First-principles data

Li2PTaO6 (space group R3, rhombohedral) was studied in PBE, where its density equals 5.354 g/cm³, its mean distance to the nearest neighbour equals 1.823 Å, its lattice constant a equals 4.967 Å, its lattice constant c equals 14.01 Å and its mean distance from the P site to its 6 nearest neighbours equals 1.744 Å.

Within r2SCAN+rVV10, B2 CoFe (space group Pm-3m, cubic) is found to have a volume of 11.3 Å³/atom. In experiments on CoFe (Pm-3m), the volume is 11.66 Å³/atom (diffraction).

Within r²SCAN, Ti2C (space group Fd-3m) is found to have a volume of 13.3 Å³/atom.

Within SCAN, ordered LiTa0.5Nb0.5O3 (space group C2, monoclinic) ((100) in-plane biaxial strain of +2%, no out-of-plane cell relaxation) is found to have a calculated band gap of 4.16 eV.

Within LDA, Ta2O5 (space group Cm) is found to have a shortest distance from Ta to its first shell of neighbours of 1.856 Å and a longest distance from Ta to its first shell of neighbours of 2.245 Å.

Within PBEsol, CrTiCN (space group Cm, monoclinic) (+1.2% isotropic strain within the (001) plane) is found to have a density of states within about 0.4 eV of the Fermi level of 0.377 states/eV per atom, a largest spin moment on one atom of 1.554 μB, an energy relative to the unstrained cell of 4.655 meV/atom and a mean in-plane stress, positive in tension of 7.043 GPa.

ZnAs (space group Pbca, orthorhombic) ([010] axis strained uniaxially by +2.4%) was studied in PBE, where its lattice constant a equals 5.689 Å, its lattice constant b equals 7.500 Å, its lattice constant c equals 7.606 Å, its density equals 5.743 g/cm³, its mean distance to the nearest neighbour equals 2.494 Å and its shortest distance from As to its first shell of neighbours equals 2.465 Å. As measured, ZnAs (Pbca) has a = 5.677, b = 7.28, c = 7.559 Å (X-ray diffraction, on the paper's own axes).

Within PET-OMat-S (machine-learned potential), ordered In0.25Sc0.5Ga0.25N (space group I-4m2, tetragonal) ([100], [001] shear strain component = +1.5%) is found to have an energy relative to the unstrained cell of 0.292 meV/atom and a shear stress of 1.963 GPa.

ordered InP0.25Sb0.75 (space group P-4m2, tetragonal) was studied in PBEsol, where its elastic constant C44 equals 29.27 GPa, its Poisson's ratio (Hill average) equals 0.293, its Vickers hardness (empirical estimate) equals 3.399 GPa, its longitudinal speed of sound in a polycrystal equals 3.737 km/s, its transverse speed of sound in a polycrystal equals 2.020 km/s and its elastic Debye temperature equals 211.0 K.

AlPt (space group Pm-3m, cubic) (fixed NiPt cell) was studied in PBEsol, where its mean distance to the nearest neighbour equals 2.550 Å and its mean distance from the Al site to its 8 nearest neighbours equals 2.550 Å.

TiSi5N8 (space group I-4, tetragonal) was studied in GFN1-xTB (tight binding) (remark: doubtful), where its hole mass (harmonic mean over directions) equals 2.778 m_e.

Ba2In2O5 (space group Ima2, orthorhombic) (ε = -2.25% along [100], all other strain components zero) was studied in PBEsol (remark: doubtful), where its hole mass (harmonic mean over directions) equals 0.708 m_e.

Within PBE, Tb3MnNiB6 (space group P6_3/m, hexagonal) (remark: 4f levels left out) is found to have a calculated gap between filled and empty bands at the mesh's k-points, which can be wider than the band gap (0 if under 0.1 eV) of 0.00 eV.

Within RPBE, GaAlP2 (space group P3m1) (P3m1 order with 25% unlike pairs) is found to have an energy relative to the P3m1 order with 38% unlike pairs of -0.343 meV/atom.

Within r2SCAN+SOC, SnC5Si2 (space group P3m1, trigonal) is found to have an energy of formation of 0.82 eV/atom.

GeMg2Se3 (space group P-3m1, trigonal) was studied in PET-OMat-S (machine-learned potential), where its volume equals 21.7 Å³/atom.